DFT results

Compound; Symmetry; Method; Result; experiment
KTaO3; Fd-3m; HSE06 hybrid DFT; "calculated least direct gap 5.10 eV; calculated band gap with spin-orbit coupling 4.81 eV; density 6.03 g/cm³; energy above competing phases 21 meV/atom"; "band gap = 4.6 eV (powder); KTaO3 (Pm-3m): smallest direct gap = 4.35 eV (single crystal, spectroscopic ellipsometry); KTaO3 (cubic perovskite, Pm-3m): density = 7.022 g/cm³ (calculated from crystal structure)"
TiCuAl2; P4/mmm, no. 123; r2SCAN meta-GGA; formation energy -0.41 eV/atom; -
TaNbP2; Imm2, no. 44; r2SCAN meta-GGA; magnetic moment 0.00 μB/atom; -
KNb2O4; Pmm2, no. 25; r2SCAN+rVV10; formation energy -2.63 eV/atom; -